Simulation summary

crystal & space group & case & theory & remark & result & expt. \\
\hline
Mg3ZnSeSTe2 & Pm & 2 + 2 superlattice & DFT (PBEsol) & - & volume 27.4 Å³ per atom & - \\
Y₆Ru₄ZnCd & P4/mmm & m/n superlattice, m = 2, n = 2 & r2SCAN meta-GGA & - & volume 21.2 Å³ per atom & - \\
Pt₅Ru & Cmmm & - & r2SCAN meta-GGA & - & density of states within about 0.4 eV of the Fermi level 1.409 states/eV per atom & - \\
VMnCr & Cmme & m/n superlattice, m = 2, n = 2 & DFT (PBEsol) & - & volume 11.4 Å³ per atom & - \\
AlSb & P4₂/mnm & - & sX-LDA & - & median energy of the optical transitions 3.916 eV & - \\
Nb2Al3Pt3 & Pmmm & 1 + 1 superlattice & r2SCAN meta-GGA & - & energy of formation -0.64 eV per atom & - \\
Y₂C₃N₆ & C2/m & - & DFT (PBEsol) & - & onset of strong absorption (10 per μm) 3.658 eV; reflectance at 589 nm 17.51 %; refractive index at 589 nm 2.439; extinction coefficient at 589 nm 0.000; refractive index at 193 nm 1.828; extinction coefficient at 193 nm 1.533 & - \\
BSe & - & two-dimensional (2D) nanosheet, bilayer, 180° twist, Se on top of B & r²SCAN+rVV10 & - & calculated band gap 2.48 eV & - \\
Sn₄SSe₃ & Pm & - & r²SCAN+rVV10 & - & mean distance from Sn to its 3 nearest neighbours 2.737 Å & - \\
Mn₂CoNiSi₂ & Pmc2₁ & m/n superlattice, m = 1, n = 1 & DFT (PBEsol) & - & density 6.892 g/cm³; mean distance to the nearest neighbour 2.295 Å; lattice constant a 3.535 Å; lattice constant b 6.798 Å; lattice constant c 5.688 Å; mean distance from Co to its 4 nearest neighbours 2.230 Å & - \\
NbS₂H & R3m & - & SevenNet-0+D3(BJ) (machine-learned potential) & - & bulk modulus 88 GPa & - \\
TiGeO4 & P21 & 2 + 2 superlattice & r2SCAN meta-GGA & doubtful & volume 17.7 Å³ per atom & - \\
MgAlB₄ & P6/mmm & m/n superlattice, m = 2, n = 2 & DFT-LDA & - & density of states within about 0.4 eV of the Fermi level 0.111 states/eV per atom & - \\
Ga₂TeSe & - & two-dimensional (2D) nanosheet, parallel-stacked bilayer with Se in the hollow position & PET-MAD-S 1.6+D3(BJ) (machine-learned potential) & - & binding energy of the two layers 0.284 J/m² & - \\
Ti3Pd & Pm-3n & - & r²SCAN+rVV10 & doubtful: it includes the strain energy of another functional's geometry & energy of formation -0.35 eV per atom & - \\
Fe₃Ru & P6₃/mmc & - & SevenNet-0 (machine-learned potential) & - & volume 11.8 Å³ per atom & - \\
Sr₂InSi & Amm2 & - & WC & - & density of states within about 0.4 eV of the Fermi level 0.434 states/eV per atom & - \\
Nb₂W₂C₃ & C2/m & - & r2SCAN meta-GGA & - & mean distance from Nb to its 5 nearest neighbours 2.218 Å & - \\
tetragonal Pt₂Si & - & - & r2SCAN meta-GGA & - & volume 15.5 Å³ per atom & volume 15.49 Å³/atom (diffraction) \\
KInO₂ & P6₃/mmc & - & mBJ & - & mean electron mass 0.44 electron masses & - \\
beta-Sn & - & - & rSCAN & - & density of states within about 0.4 eV of the Fermi level 0.446 states/eV per atom & - \\
HfZrCu₂Ga₂ & P3̄m1 & m/n superlattice, m = 1, n = 1 & OFR2 & - & volume 15.9 Å³ per atom & - \\
MoWFe₆ & Amm2 & m/n superlattice, m = 1, n = 1 & TM & doubtful: it includes the strain energy of another functional's geometry & energy of formation 0.09 eV per atom & - \\
SnO & Pbcm & - & r²SCAN+rVV10 & - & density 6.321 g/cm³; mean distance to the nearest neighbour 2.133 Å; lattice constant a 5.844 Å; lattice constant b 5.482 Å; lattice constant c 4.419 Å; mean distance from Sn to its 4 nearest neighbours 2.250 Å & SnO (tetragonal, P4/nmm): density 6.446 g/cm³ (273 K) \\
YHoGa4 & F-43m & 1 + 1 superlattice & BEEF-vdW & - & volume 20.2 Å³ per atom & - \\
epsilon-Ag₃Sn & Pmmn & - & r²SCAN+D3(BJ)-ATM & - & density of states within about 0.4 eV of the Fermi level 0.260 states/eV per atom & - \\
PdB & Pnma & - & MN15-L & - & density of states within about 0.4 eV of the Fermi level 0.356 states/eV per atom & - \\
SrCu₂O₂ & I4₁/amd & - & DFT (PBEsol) & - & energy of formation -1.41 eV per atom & - \\
TiSiO4 & I41/amd & - & SevenNet-l3i5 (machine-learned potential) & - & volume 10.0 Å³ per atom & - \\
FePtCo2Pd8 & Pm & - & DFT (PBEsol) & - & volume 13.8 Å³ per atom & - \\
Sc₂C & P3̄m1 & - & BLYP & - & density of states within about 0.4 eV of the Fermi level 0.896 states/eV per atom & - \\
CdPbZr₆ & P4/mmm & m/n superlattice, m = 1, n = 1 & r2SCAN meta-GGA & - & density of states within about 0.4 eV of the Fermi level 0.904 states/eV per atom & - \\